DFT results

| compound | space group | functional | cell volume per atom [Å3/atom] | experiment |
|---|---|---|---|---|
| K3PbPu3Se8 | R-3m | r2SCAN+rVV10 | 31.1 | - |
| CaLaPd10 | Pmmm | r2SCAN | 18.2 | - |
| Y3Fe4B4C3 | I4/mmm | r2SCAN | 12.0 | - |
| Ag₃Ga₂ | Pnma, orthorhombic | r2SCAN | 17.6 | - |
| CsTlMnBr₄ | P2₁/m, monoclinic | r2SCAN+U+rVV10 | 34.9 | - |
| C₇H₄N₂O₂S₂ | P2₁/c, monoclinic | r2SCAN+rVV10 | 11.6 | - |
| Sc₃AsPO | P2₁/m, monoclinic | r2SCAN | 18.9 | - |
| AlSeCl7 | P1 | r2SCAN+rVV10 | 26.4 | volume 28.02 Å³/atom (diffraction) |
| FrCrBr₃ | C2/m, monoclinic | r2SCAN+U+rVV10 | 32.3 | - |
| K₃Ag(SCN)₄ | P2₁/c, monoclinic | r2SCAN | 21.9 | volume 21.78 Å³/atom (293 K, diffraction) |
| YRh2In2 | P21/m | r2SCAN | 20.5 | - |
| Ba₃Al₂Si₂ | Immm, orthorhombic | r2SCAN | 31.6 | volume 29.86 Å³/atom (diffraction) |
| C₁₃H₁₃N₃O₃ | P2₁, monoclinic | r2SCAN+rVV10 | 9.0 | - |
| Ti8MnPd3 | P4/mmm | r2SCAN | 15.8 | - |
| SrMg₂Al | Cmcm, orthorhombic | r2SCAN | 27.5 | - |
| Y₃InTe₂ | Immm, orthorhombic | r2SCAN+rVV10 | 29.3 | - |
| Ba2Co2AlF11 | P32 | r2SCAN+U | 13.7 | - |
| Sr2Mg3Ga2 | C2/m | r2SCAN | 27.1 | - |
| La2RhCu3Sn4 | P-4m2 | r2SCAN | 21.6 | - |
| LiTa3B8 | P6/mmm | r2SCAN | 9.2 | - |
| Sm₂SiO₄Te | P2₁/c, monoclinic | r2SCAN | 16.8 | volume 16.62 Å³/atom (diffraction) |
| CsK₂TcO₄ | I4̄2m, tetragonal | r2SCAN | 21.0 | - |
| Li₂Lu₃Ge₃ | Cmcm, orthorhombic | r2SCAN | 19.6 | volume 18.21 Å³/atom (diffraction) |
| YPtCuSn₂ | I4̄m2, tetragonal | r2SCAN | 21.3 | - |